First-principles data

With PBE+D3(BJ), we obtain for BiSbI$_{6}$ (P312) a mean atomic volume of 41.4 Å^3/atom. With PBEsol+D3(BJ), we obtain for the (0001) surface of ilmenite-type ZnSnO3 (R-3) (19.1 Å film) an E$_{vac}$ − E$_{VBM}$ of 6.88 eV. With HSE06@PBE, we obtain for tin disulfide (001) (Fd-3m) (5.2 Å slab) a calculated E$_{g}$^dir of 2.235 eV. As measured, bulk SnS2 (CdI2 type (C6), P-3m1) has a smallest direct gap of 2.88 eV (direct transition, optical absorption). Calculations on V$_{\mathrm{C}}^{0}$ in HfNbCN (R3m) (vs. pure elements, 28 atoms/cell) with PBEsol yield a formation enthalpy of 1.57 eV. With LDA, we obtain for rock-salt lead sulfide (001) (14.6 Å slab) an E$_{vac}$ − E$_{VBM}$ of 4.42 eV. As measured, PbS (Fm-3m) has an ionisation energy of 5 eV (photoemission threshold). Calculations on La$_{2}$WO$_{6}$ (11-20) (R-3) (12.8 Å slab) with r²SCAN yield an E$_{vac}$ − E$_{VBM}$ of 6.03 eV. With PBE, we obtain for N$_{\mathrm{O}}$ in SrHfCO (R3m) (substitution level 1/7) a substitution energy E$_{sub}$ of 3.91 eV. With PBEsol, we obtain for Al2AsP (P4/mmm) (remark: doubtful) a mean density of states in a window of roughly ±0.4 eV centred on E$_{F}$ of 0.340 states/eV per atom. With PBEsol, we obtain for rock-salt BaS (Fm-3m) a lattice parameter a of 6.362 angstrom. In the lab, it shows a = 6.39 Å (rock salt). With SCAN, we obtain for the (110) surface of half-Heusler YAuSn (F-43m) (9.4 Å film) (remark: doubtful: it includes the strain energy of another functional's geometry) a surface formation energy of 1.44 J/m2. Calculations on P substituting for C in Ti3AlC (R-3m) (1 in 7) with PBEsol yield a substitution energy E$_{sub}$ of 1.52 eV. Calculations on a two-dimensional structure of copper(I) iodide (P3m1) (1L) with PET-MAD-S 1.6+D3(BJ) (machine-learned potential) yield an energy of cleavage of 0.31 J/m2. With PBE, we obtain for GaAlN$_{2}$ (010) (Cm) (7.9 Å slab) an electron affinity (EA) of 3.61 eV. With PBE+D3(BJ), we obtain for Sb$_{\mathrm{W}}$ in MoWS$_{4}$ (P-3m1) (substitution level 1/8) a largest atomic spin magnetic moment of 0.154 μB. With PBE, we obtain for gallium (010) (Cmce) (11.7 Å slab) a WF of 4.36 eV. In the lab, Ga (Cmce) shows a work function of 4.2 eV (metallic). Calculations on W$_{\mathrm{Hf}}^{0}$ in HfWO$_{5}$ (Pmc2$_{1}$) (vs. pure elements, 28 atoms/cell) with LDA (remark: doubtful: it includes the strain energy of another functional's geometry) yield a formation enthalpy of 5.17 eV. Calculations on a sheet of BiSbGa2Te6 (Pm) (1 layer) with r²SCAN yield a calculated E$_{g}$^dir of 0.651 eV. With optB86b-vdW, we obtain for a (11-20) slab of lithium gallium telluride (around 11 Å in thickness, indices relative to the ordered structure's axes, outermost Te exchanged for Se) a calculated E$_{g}$^dir of 0.676 eV. With PBEsol, we obtain for V$_{\mathrm{In}}^{0}$ (4-fold site) in In$_{2}$CS (P3m1) (vs. pure elements, 36 atoms/cell) a formation enthalpy of 2.25 eV. With PBEsol, we obtain for MgCd$_{3}$O$_{4}$ (010) (Amm2) (8.6 Å slab) a calculated E$_{g}$^dir of 0.791 eV. With r²SCAN, we obtain for Sb$_{\mathrm{Mg}}^{0}$ in byströmite (magnesium antimonate) (calculated in a cell of 36 atoms) a calculated widest band gap in the vicinity of the Fermi level of 0.929 eV and a calculated HOMO-LUMO gap of 0.000 eV. Experiment gives undoped MgSb2O6 (P42/mnm) an optical gap of 4.3 eV (powder, optical). Calculations on Mg$_{5}$SSe$_{3}$Te (100) (Imm2) (4.3 Å slab) with PBE yield a mean nearest-neighbor separation of 2.492 angstrom, a height difference between the highest and lowest nuclei in the film of 3.726 angstrom and a minimum atomic pair distance r$_{min}$ of 2.378 angstrom. Calculations on MoReS4 (Pm) with PBE+D3(BJ) yield an average layer-to-layer distance of 5.999 angstrom. With r²SCAN, we obtain for Al$_{\mathrm{Pt}}^{0}$ in B20 AlPt (P2$_{1}$3) (calculated in a cell of 32 atoms) a mean density of states in a window of roughly ±0.4 eV centred on E$_{F}$ of 0.163 states/eV per atom. With PBE, we obtain for the (11-20) surface of GeSi2C2Sn (P3m1) (7.0 Å film) a mean density of states in a window of roughly ±0.2 eV centred on E$_{F}$ of 0.423 states/eV per atom. With PET-OMAD-S (machine-learned potential), we obtain for Zn4TeSe2S (P-42m) a mean atomic volume of 22.9 Å^3/atom. Calculations on L12 Pt$_{3}$Ga with PBEsol yield a mean density of states in a window of roughly ±0.4 eV centred on E$_{F}$ of 0.599 states/eV per atom. With optB88-vdW, we obtain for In$_{2}$Ga$_{3}$As$_{5}$ (11-20) (R3m) (8.3 Å slab) (remark: doubtful: it includes the strain energy of another functional's geometry) a surface formation energy of 0.60 J/m2. Calculations on FeCo$_{5}$ (001) (P2/m) (12.0 Å slab) with PBEsol yield a surface formation energy of 2.52 J/m2. Calculations on Cr$_{\mathrm{Si}}^{0}$ in a sheet of chromium silicon telluride (vs. pure elements, 30 atoms/cell) with r²SCAN yield a formation enthalpy of 0.98 eV. Calculations on scandium oxide (0001) (R-3c) (7.2 Å slab) with PBE yield a calculated E$_{g}$^dir of 4.930 eV. As measured, bulk Sc2O3 (Ia-3) has a band gap of 6.0 eV (approximate). With PBEsol, we obtain for Ta$_{\mathrm{Sn}}$ in cesium tin(IV) iodide double perovskite (substitution level 1/4) a substitution energy E$_{sub}$ of -0.70 eV.